Computed values

RbGeI3 (space group P21/m) was studied in PET-OMat-S (machine-learned potential), where its average volume per atom equals 46.1 Å3/atom. As measured, RbGeI3 (Pm-3m) has a volume of 43.07 Å³/atom (diffraction).
Within DFT (PBE), Sr2MgWO6 (space group I4/m) (under 10 GPa) is found to have an average volume per atom of 11.9 Å3/atom.
Within DFT (PBEsol), TiRh3Al6 (space group Amm2) (under 5 GPa) is found to have an average volume per atom of 13.7 Å3/atom.
Hg2Cd2SeSTe2 (space group Pmm2) (+0.5% (001) biaxial strain) was studied in DFT-LDA, where its average volume per atom equals 29.7 Å3/atom.